DFT results

| Crystal | Symmetry | Case | Method | Remark | Result | experiment |
|---|---|---|---|---|---|---|
| Hf2ZnSrO6 | #146 | - | HSEsol | - | calculated minimum direct energy gap 5.38 eV; D_calc 8.09 g/cm³; energy relative to competing phases 115 meV per atom | - |
| Ga4Hf3O12 | R3 | - | r2SCAN meta-GGA | - | D_calc 8.21 g/cm³; energy relative to competing phases 115 meV per atom; cohesive energy per atom 6.18 eV per atom | - |
| Mn3KO6 | #63 | - | r2SCAN meta-GGA | - | calculated minimum direct energy gap 0.69 eV | - |
| CoFeMnB | #216 | - | r2SCAN meta-GGA | - | volume 9.5 A^3/atom | - |
| IrMoSi | #62 | spin-paired calculation | r2SCAN meta-GGA | - | formation energy from the elements -0.55 eV per atom | - |
| terbium orthoferrite (TbFeO3) | #161 | - | r2SCAN meta-GGA | 4f moments left out | maximum magnetic moment on an individual atom 3.76 Bohr magnetons; μ_0M 0.00 T; energy advantage of parallel spin alignment over the best alternative arrangement -292 meV per magnetic atom | TbFeO3 (Pnma): ordered moment = 8.6 μB (for Tb, 1.5 K, total of two non-collinear modes, neutron diffraction), saturation magnetisation = 0.0137 T (orthoferrite, weak net moment) |
| monoclinic thallium gallium sulfide | #15 | - | HSEsol | - | net magnetization 0.00 μ_B/atom | - |
| 2H-AlAuO2 | - | - | r2SCAN+rVV10 | - | formation energy from the elements -2.12 eV per atom | - |
| HgKO | #139 | start: r²SCAN | G0W0@r2SCAN | - | lowest direct QP gap from one-shot GW starting from r2SCAN 3.05 eV; minimum direct gap minus fundamental gap from G0W0 on top of r2SCAN 0.29 eV | - |
| NaNbO3 | R3c | - | r2SCAN meta-GGA | - | volume 12.0 A^3/atom | volume = 11.93 Å³/atom (84 K, diffraction) |
| Hg4O2BrF | C2 | - | r2SCAN+rVV10 | - | net magnetization 0.00 μ_B/atom | - |
| trisodium vanadate (Na3VO4) | #121 | - | r2SCAN meta-GGA | - | D_calc 2.59 g/cm³; energy relative to competing phases 22 meV per atom; cohesive energy per atom 4.73 eV per atom | Na3VO4 (cubic): density = 2.722 g/cm³ |
| Bi2AcO4I | #123 | - | r2SCAN+rVV10 | - | volume 20.0 A^3/atom | - |
| Na2CdSiO4 | I-42m | - | r2SCAN meta-GGA | - | formation energy from the elements -2.19 eV per atom | - |
| MoNa2F6 | #162 | - | r2SCAN+U | - | volume 13.4 A^3/atom | - |
| KRbSe | #62 | start: r²SCAN | GW (G0W0@r2SCAN) | - | calculated energy gap 4.02 eV | - |
| Mn2YH6 | #216 | - | r2SCAN meta-GGA | - | maximum magnetic moment on an individual atom 4.17 Bohr magnetons; μ_0M 0.00 T; energy advantage of parallel spin alignment over the best alternative arrangement -26 meV per magnetic atom | - |
| GaOHF2 | #9 | - | r2SCAN+rVV10 | - | net magnetization 0.00 μ_B/atom | - |
| CrVO4-type indium(III) phosphate | - | - | r2SCAN+rVV10 | - | net magnetization 0.00 μ_B/atom | - |
| rock-salt neptunium monoantimonide | - | - | GGA-PBE | - | net magnetization 1.99 μ_B/atom | - |
| β-Zn2BaAs2 | - | start: HSE06 | GW (G0W0@HSE06) | - | calculated energy gap 0.61 eV | band gap = 0.23 eV (tetragonal ThCr2Si2-type (beta), ceramic, four-probe dc conductivity) |
| SnRbClF2 | #8 | - | evGW0 from PBE | - | minimum direct band gap (evGW0) 6.18 eV | - |
| Al3AsO6 | #146 | - | HSE06 hybrid DFT | - | calculated minimum direct energy gap 5.97 eV | - |
| NaSbTe2 | R-3m | - | r2SCANh | - | formation energy from the elements -0.54 eV per atom | - |
| PtScP | #216 | - | HSE06 hybrid DFT | - | calculated energy gap 0.68 eV | - |
| Fe3VO6 | C2/m | - | r2SCAN+U | - | formation energy from the elements -1.87 eV per atom | - |
| LuZnSi | I-4m2 | - | r2SCAN meta-GGA | - | formation energy from the elements -0.58 eV per atom | - |
| Au7Pd2Gd3 | #123 | - | r2SCAN meta-GGA | - | D_calc 14.39 g/cm³; cohesive energy per atom 4.28 eV per atom; N(E_F) 0.451 per eV per atom | - |
| arsenopyrite-type FeSbS | - | - | r2SCAN meta-GGA | - | calculated energy gap 0.84 eV | - |
| Co4Fe9Si3 | #215 | - | r2SCAN meta-GGA | - | D_calc 7.81 g/cm³; energy relative to competing phases 32 meV per atom; cohesive energy per atom 4.93 eV per atom; N(E_F) 0.54 per eV per atom | - |
| SnMn | #194 | - | r2SCAN meta-GGA | the magnetic order is undecided | maximum magnetic moment on an individual atom 3.61 Bohr magnetons; μ_0M 0.91 T; magnitude of the spin polarization at the Fermi level 4 %; energy advantage of parallel spin alignment over the best alternative arrangement 1 meV per magnetic atom | - |
| L21 HfCo2Si | - | - | r2SCAN meta-GGA | - | D_calc 10.39 g/cm³; energy relative to competing phases 70 meV per atom; cohesive energy per atom 5.69 eV per atom; N(E_F) 0.17 per eV per atom | - |